DFT results

## VSe (vanadium(II) selenide) in Cmcm, #63
mBJ results
total magnetic moment per atom: 0.00 μ_B/atom

## Ta₂NbWC₄ in R3m, #160, [11̄00]–[112̄0] shear strain: +3%
PBEsol results
average nearest-neighbor distance: 2.182 Å
minimum first-shell distance around C: 2.160 Å
d_max from C to its first coordination shell: 2.255 Å

## MnFeCo₆ in P4/mmm, #123, ε_biax = +2.4% in the (100) plane
PBEsol results
volume: 10.6 Å3/atom

## ZrSi (zirconium monosilicide) in Cmmm, #65, initial symmetry Pmm2
PBEsol results
mass per unit volume: 5.668 g/cm3
average nearest-neighbor distance: 2.739 Å
a-axis length: 3.895 Å
lattice parameter b: 4.659 Å
c-axis lattice parameter: 3.852 Å
minimum distance from Zr to any other atom: 2.739 Å
experimental value: ZrSi (Pnma): density 5.6 g/cm³

## LuNbO₄ (lutetium orthoniobate) in P2₁, #4
SCAN results
ΔHf: -3.42 eV atom⁻¹

## W₄S₇Te in P3m1, #156, +1.5% [112̄0] uniaxial strain
PET-OMAD-S+D3(BJ) (machine-learned potential) results
strain energy: 2.556 meV per atom
σ_uniaxial (tensile > 0): 3.204 GPa

## PbZnSe2 in R-3m
revPBE+D3(BJ) results
volume: 23.0 Å3/atom

## Rh₃O₄ in Fd3̄m, #227, lattice fixed to that of Co₃O₄
WC results
computed band gap: 0.00 eV

## orthorhombic PdSn, ε_biax = -0.5% in the (010) plane
RPBE results
volume: 20.6 Å3/atom
experimental value: unstrained PdSn (Pnma): volume 18.74 Å³/atom (diffraction)

## rock-salt muriate of potash
PBEsol+SOC results
GH: 10.00 GPa
Hill-averaged Young's modulus: 25.45 GPa
elastic stiffness coefficient c11: 43.47 GPa
elastic stiffness coefficient c12: 6.17 GPa
elastic stiffness coefficient c44: 6.41 GPa
experimental value: shear modulus 9.51 GPa (NaCl structure, polycrystal, 298 K, Voigt-Reuss-Hill average of single-crystal constants, from single-crystal elastic constants), Young's modulus 24.25 GPa (NaCl structure, polycrystal, 298 K, Voigt-Reuss-Hill average of single-crystal constants, from single-crystal elastic constants), C11 40.5 GPa (sylvite, single crystal, 298 K), C12 7.11 GPa (NaCl type, single crystal, 298 K, adiabatic), C44 6.27 GPa (sylvite, single crystal, 298 K)

## CoH (cobalt monohydride) in Fm3̄m, #225
PBE results
total magnetic moment per atom: 0.63 μ_B/atom

## CdHgZn2S4 in Cm
PBE+D3(BJ) results
remark: doubtful: it includes the strain energy of another functional's geometry
ΔHf: -0.62 eV atom⁻¹

## CuCrO2 in C2/m
HSE03 results
highest spin magnetic moment among all atomic sites: 2.869 Bohr magnetons
experimental value: CuCrO2 (R-3m): ordered moment 2.8 μB (single crystal, for Cr, 5 K, neutron diffraction)

## Cu₄Zn₄AsP₃ in P4̄3m, #215
LDA results
volume: 14.5 Å3/atom

## ZrSSe in P-3m1, at 2 GPa
rev-vdW-DF2 results
volume: 22.5 Å3/atom

## ScGaO₃ in P6₃/mmc, #194, ε_biax = +2% in the (0001) plane
GLLB-SC results
electron band mass: 0.42 m₀

## Fe4Mn in I4/mmm
MEAM (force field) results
GH: 79.59 GPa
Hill-averaged Young's modulus: 205.3 GPa
elastic stiffness coefficient c11: 226.4 GPa
elastic stiffness coefficient c12: 131.6 GPa
elastic stiffness coefficient c13: 128.3 GPa
elastic stiffness coefficient c33: 234.8 GPa

## Rb₂O₆IBr in Cm, #8
PBE results
remark: doubtful: it includes the strain energy of another functional's geometry
ΔHf: -0.68 eV atom⁻¹

## TaZrTi₂O₈ in Cmm2, #35
r2SCAN results
remark: doubtful
density of states within about 0.4 eV of the Fermi energy: 0.306 states/eV per atom
spin polarization near the Fermi level: 77.94 %

## VSeS in P6̄m2, #187
PBE results
total magnetic moment per atom: 0.27 μ_B/atom

## WMo₃S₈ in Imm2, #44, ε_biax = -2.25% in the (010) plane
PBE+D3(BJ) results
computed band gap: 0.86 eV

## B₂SbAs in P4̄m2, #115
r2SCAN results
elastic stiffness coefficient c33: 240.0 GPa
elastic stiffness coefficient c44: 125.5 GPa
Poisson's ratio (Voigt–Reuss–Hill average): 0.152
empirically estimated Vickers hardness: 16.35 GPa
longitudinal sound speed in the polycrystalline material: 6.800 km s⁻¹
isotropic aggregate VS: 4.356 km s⁻¹

## wurtzite InAs in P63mc
PET-OMAD-S (machine-learned potential) results
lowest optical-branch frequency at the BZ center (negative for an imaginary mode): 40.42 cm-1

## CdSnAs₂ (cadmium tin diarsenide) in I4̄2d, #122, lattice fixed to that of CdGeAs₂
PET-OMat-S (machine-learned potential) results
lowest optical-branch frequency at the BZ center (negative for an imaginary mode): 14.31 cm-1

## Sb₂POF in P4/nmm, #129
SevenNet-0 (machine-learned potential) results
remark: without LO-TO splitting
highest-frequency Γ mode without LO–TO splitting: 421 cm-1

## Ti₃Al₅ in Pmmm, #47, -2% [100] uniaxial strain
PBEsol results
a-axis length: 3.810 Å
lattice parameter b: 4.029 Å
c-axis lattice parameter: 8.107 Å
mass per unit volume: 3.717 g/cm3
average nearest-neighbor distance: 2.729 Å
minimum first-shell distance around Al: 2.695 Å

## SnSSe, ultrathin sheet, uniaxial ΔL/L0 = +0.75% along the in-plane direction orthogonal to a shortest lattice vector
PBE results
harmonic mean of the directional hole effective masses: 0.382 m₀
strain energy: 0.406 meV per atom
in-plane uniaxial stress (+ tensile, − compressive): 0.442 N/m

## Ta₃NbO₁₀ in Pmm2, #25
HSE06@PBE results
computed Eg^dir: 4.294 eV

## HfSnSi2O8 in I-4m2
MS2 results
computed band gap: 3.42 eV

## K₄CuCrS₄ in I222, #23, ε_biax = +1% in the (001) plane
PBEsol results
total magnetic moment per atom: 0.30 μ_B/atom

## HfZr₄Ti₃Si₈ in Pm, #6, (001)-plane biaxial strain: +1.5%, cell clamped out of plane
PBE results
average nearest-neighbor distance: 2.583 Å
minimum first-shell distance around Ti: 2.610 Å
d_max from Ti to its first coordination shell: 2.838 Å

## Nb₂AsP in Imm2, #44, +1% strain along the [100] axis, no transverse cell relaxation
TPSS results
remark: doubtful
density of states within about 0.2 eV of the Fermi energy: 0.176 states/eV per atom